Within DFT-PBE, Pt2Al3 [P-3m1] (-2.4% biaxial strain in the (0001) plane) is found to have a lowest ω_opt(Γ) (< 0 if imaginary) of 112.9 cm⁻¹.
Within DFT (r2SCAN), KSrCO3F [P-6m2] (+3% uniaxial strain along [0001]) is found to have a lowest ω_opt(Γ) (< 0 if imaginary) of 77.37 cm⁻¹, an ε_∞ (isotropic average) of 2.229, a mean long-wavelength refractive index of 1.493 and a Δn (n_e − n_o) of -0.109. As measured, unstrained KSrCO3F (P-6m2) has a size of the birefringence of 0.1117 (at 532 nm, refractive indices measured at five wavelengths).
ordered Sn0.5Si0.5O2 [Cmmm] (-3% (001) biaxial strain) was studied in DFT-PBEsol, where its lowest ω_opt(Γ) (< 0 if imaginary) equals 116.1 cm⁻¹ and its ε_∞ (isotropic average) equals 3.985.
hafnium diselenide [P21/c] (-1% (100) biaxial strain) was studied in DFT-PBE, where its lowest ω_opt(Γ) (< 0 if imaginary) equals 48.99 cm⁻¹.
CoAgAl2 [P4/mmm] was studied in DFT-PBEsol, where its lowest ω_opt(Γ) (< 0 if imaginary) equals 89.82 cm⁻¹.
TaSbO5 [Pm] (under biaxial strain of -4.5% in the (001) plane, other dimensions fixed) was studied in DFT-PBEsol, where its lowest ω_opt(Γ) (< 0 if imaginary) equals 80.39 cm⁻¹, its ε_∞ (isotropic average) equals 4.712 and its mean long-wavelength refractive index equals 2.171.
PbFe2SnO6 [R3] was studied in PET-OMat-S (machine-learned potential), where its lowest ω_opt(Γ) (< 0 if imaginary) equals 83.89 cm⁻¹.
ZrMo2N3 [P6322] was studied in PET-OMat-S (machine-learned potential), where its lowest ω_opt(Γ) (< 0 if imaginary) equals 128.3 cm⁻¹.
Ag2ReMoO6 [R-3] was studied in MACE-MPA-0 (machine-learned potential), where its lowest ω_opt(Γ) (< 0 if imaginary) equals 62.55 cm⁻¹.
δ-TiH2 [Fm-3m] (at 6 GPa) was studied in PET-OMat-S (machine-learned potential), where its lowest ω_opt(Γ) (< 0 if imaginary) equals 1162 cm⁻¹.
TaCo2Al [P4/mmm] was studied in DFT (r2SCAN), where its lowest ω_opt(Γ) (< 0 if imaginary) equals 145.7 cm⁻¹.
Within r²SCAN+D3(BJ)-ATM, Al4B4N4As3P [P-6m2] is found to have a lowest ω_opt(Γ) (< 0 if imaginary) of 27.19 cm⁻¹.